First-principles data

Task: estimate the HSE06@PBE result for the (110) surface of zinc-blende boron nitride (3.8 Å thick).
Answer: CBM depth below vacuum 5.26 eV
In the lab, BN (cubic, F-43m) shows an electron affinity of -0.3 eV.

Task: estimate the LDA result for alpha-tin monoxide (P4/nmm).
Answer: volume per atom 16.9 Å^3/atom
Measurements on it find a volume of 17.48 Å³/atom (diffraction).

Q: What does PBE give for neutral Cu on the Na site in NaCuAs (P6_3/mmc) (calculated in a cell of 24 atoms)?
A: The D(E) averaged from about 0.4 eV below to about 0.4 eV above EF is 0.535 states/eV per atom.

Q: What does revPBE+D3(BJ) give for InBAlAs3 (Imm2) (remark: doubtful: it includes the strain energy of another functional's geometry)?
A: The enthalpy of formation is 0.06 eV per atom.

Task: estimate the SevenNet-0 (machine-learned potential) result for TiNbO4 (Cmmm).
Answer: enthalpy of formation -2.76 eV per atom

Task: estimate the MACE-MPA-0 (machine-learned potential) result for RuIrCo (P3m1).
Answer: enthalpy of formation 0.10 eV per atom

Task: estimate the PBE result for Ag12AlSiSb2 (Fmm2) (remark: doubtful: it includes the strain energy of another functional's geometry).
Answer: alloy formation enthalpy from the Pmm2 parent compounds Ag6SiSb and Ag6AlSb -0.180 meV per atom

Task: estimate the MEAM (force field) result for L10 CuNi (P4/mmm).
Answer: Debye characteristic temperature from elastic data 418.8 K

Q: What does HSE06@PBE give for Sr3CdF8 (Pm-3m)?
A: The calculated band-gap energy is 7.08 eV.

Task: estimate the SevenNet-0+D3(BJ) (machine-learned potential) result for a free-standing 2D crystal of alpha-platinum dioxide (P-3m1) (1-layer).
Answer: cleavage energy Ecl 0.41 J m-2

Task: estimate the PBE result for BaZn2Ga2 (P4/nmm).
Answer: volume per atom 22.7 Å^3/atom

Q: What does PBEsol give for ordered PtSi0.5Ge0.5 (Pmc2_1)?
A: The D(E) averaged from about 0.4 eV below to about 0.4 eV above EF is 0.251 states/eV per atom and the alloy formation enthalpy from the Pnma parent compounds PtSi and PtGe is 14.37 meV per atom.

Q: What does PET-OMat-S (machine-learned potential) give for a neutral S vacancy (site 1 of 8) in MoReSn2S8 (P3m1) (36-atom cell, from the pure elements) (remark: doubtful: it includes the strain energy of another functional's geometry)?
A: The formation enthalpy is 0.67 eV.

Q: What does LDA give for SnPbSi2 (P3m1)?
A: The volume per atom is 27.3 Å^3/atom.

Task: estimate the AM05 result for a Ti-on-Zr substitution in Zr2TaC2N (I4/mmm) (1/10 substitution).
Answer: D(E) averaged from about 0.4 eV below to about 0.4 eV above EF 0.294 states/eV per atom

Q: What does PBE give for a B-on-C substitution (site 1 of 6) in TiSi5C6 (P3m1) (5.56% B doping) (remark: doubtful: the moment doesn't fit the electron count, so bands are partly filled on this k-mesh)?
A: The calculated largest energy gap near the Fermi level is 0.513 eV and the calculated occupied-unoccupied gap is 0.000 eV.